r2SCAN gives the (1 1 0) face of α-elemental tin (slab thickness 9.5 Å, H-passivated) an E_vac − E_CBM of 3.87 eV. SevenNet-l3i5 (machine-learned potential) gives a neutral W antisite on the Re site (next to 9 Re and 3 W) in WRe2 (P-3m1) (W-rich environment, 24 atoms per supercell) a defect formation energy of 0.21 eV. PBE+D3(BJ) gives Br at the Te position in Bi2TeI (R-3m) (12.5% Br doping) (remark: doubtful: the moment doesn't fit the electron count, so bands are partly filled on this k-mesh) a theoretical energy separation between the highest filled and lowest empty states of 0.000 eV. revPBE predicts that Fe2CoNiB2 (Cm) has an electronic DOS in a window of about ±0.4 eV centered on the Fermi energy of 0.816 states/eV per atom, a spin polarisation near the Fermi level of -39.22 % and a max. atomic spin moment ms of 2.034 μB. r2SCAN gives Fe substituting for Mo (site 2 of 2) in MoSiC2 (P3m1) (1 in 8) an electronic DOS in a window of about ±0.4 eV centered on the Fermi energy of 0.367 states/eV per atom. PBEsol predicts that Bi at the Ge position in WGeSi (I4mm) (1/9 substitution) has an electronic DOS in a window of about ±0.4 eV centered on the Fermi energy of 0.219 states/eV per atom. PBE gives the (10-10) face of Ta2VC3 (P-3m1) (d_slab = 10.8 Å) a WF of 4.18 eV. HSE06 gives the (11-20) face of wurtzite gallium monoarsenide (P63mc) (d_slab = 8.0 Å) a theoretical VBM–CBM gap of 2.08 eV. In the lab, bulk GaAs (zincblende, F-43m) shows a band gap of 1.42 eV (300 K, spectroscopic ellipsometry). MACE-MPA-0 (machine-learned potential) gives La2O2Se (P-3m1) a ΔEf of -3.24 eV per atom. PET-OMat-S (machine-learned potential) predicts that the (0 0 1) face of ordered NiGe0.5Si0.5 (P21/m) (d_slab = 5.7 Å) has an E_surf of 1.22 J/m^2. PBE gives reidite (zirconium(IV) silicate) a length of lattice vector a of 4.773 Å, a lattice parameter c of 10.60 Å, a D_calc of 5.040 g/cm^3, an average nearest-neighbour interatomic distance of 1.754 Å and a minimum atomic pair distance r_min of 1.675 Å. Experimentally, it has a = 4.73, c = 10.48 Å (scheelite type) and a density of 5.16 g/cm³ (reidite, scheelite type). PBE predicts that cubic perovskite barium ruthenium trioxide has a volume per atom of 13.2 Å^3/atom. Experimentally, BaRuO3 (R-3m) has a volume of 13.78 Å³/atom (diffraction).